Simulation summary

BaCa₂P₂ in P3̄m1, trigonal
functional: PBEsol
formation energy: -1.14 eV per atom

CaMg₂H₆ in P4/mmm, tetragonal
functional: PBEsol
formation energy: -0.34 eV per atom

MgTa₂C in R3̄m, rhombohedral
functional: HSE06
formation energy: -0.37 eV per atom

barium zirconate (BaZrO₃) in R3̄, rhombohedral
functional: r2SCAN
formation energy: -3.47 eV per atom
expt.: BaZrO3 (Pm-3m): formation enthalpy = -1780 kJ/mol (298 K, Barin's thermochemical tables)

GaAl₂BSb₄ in Amm2, orthorhombic
functional: PBEsol
formation energy: 0.13 eV per atom

hexagonal vanadium disilicide
functional: optPBE-vdW
formation energy: -0.35 eV per atom
expt.: formation enthalpy = -125.52 kJ/mol (298 K)

ZrRhAl₂ in P4/mmm, tetragonal
functional: SCAN
formation energy: -0.73 eV per atom

Mg3HgS2Te2 in P3m1
functional: optB88-vdW
remark: doubtful: it includes the strain energy of another functional's geometry
formation energy: -0.97 eV per atom

Nb₂Ni in I4/mcm, tetragonal
functional: RPA@r2SCAN
formation energy: -0.16 eV per atom

Mg3HgO4 in Pmm2
functional: r2SCAN+D3(BJ)
remark: doubtful: it includes the strain energy of another functional's geometry
formation energy: -2.20 eV per atom

ZrSnPt₆ in Fm3̄m, cubic
functional: PET-OMAD-S (machine-learned potential)
formation energy: -0.71 eV per atom

BaAs in P-62m
functional: PET-OMat-S (machine-learned potential)
formation energy: -1.04 eV per atom

InAl₂BP₄ in P3m1, trigonal
functional: HSE06
remark: doubtful: it includes the strain energy of another functional's geometry
formation energy: -0.28 eV per atom

TiNbGa₂As₂ in P4mm, tetragonal
functional: SevenNet-0 (machine-learned potential)
formation energy: -0.54 eV per atom

NbHf₂SiC₄ in P3m1, trigonal
functional: HSE06
formation energy: -0.10 eV per atom

Ca3MgCuAg in I4/mmm
functional: r2SCAN+SOC
formation energy: -0.10 eV per atom

BeZn₂CdS₄ in P4̄2m, tetragonal
functional: PBEsol
formation energy: -0.81 eV per atom

Sc₄GeSe₂P in P2/m, monoclinic
functional: PBEsol
formation energy: -1.51 eV per atom

Al4P2AsSb in I-4
functional: AM05
formation energy: -0.36 eV per atom

K₂PtO₂ in Cmc2₁, orthorhombic
functional: TM
remark: doubtful: it includes the strain energy of another functional's geometry
formation energy: -1.10 eV per atom

Sc₃NiGa₂Al₃ in P6̄2m, hexagonal
functional: AM05
formation energy: -0.70 eV per atom

Sn3Ge2Si in Imm2
functional: PET-MAD-S 1.6 (machine-learned potential)
formation energy: 0.05 eV per atom

K₃HF₂ in Immm, orthorhombic
functional: r2SCAN
formation energy: -2.04 eV per atom

Cr₃MnSn₂ in P4mm, tetragonal
functional: LDA
formation energy: 0.27 eV per atom